Hg3Tl (Pm-3m): calculated and measured properties

### Volume
| source | value | notes |
|---|---|---|
| PET-OMat-S (machine-learned potential) | 29.4 Å³/atom | calculated |
| DFT-PBEsol | 25.15 Å³/atom | calculated |
| DFT-r2SCAN | 27.31 Å³/atom | calculated |
| lab | 24.72 Å³/atom | diffraction |

### Lattice constant a
| source | value | notes |
|---|---|---|
| DFT-r2SCAN | 4.793 Å | calculated |
| lab | 4.624 Å | diffraction |
| lab | 4.66 Å | L1_2 |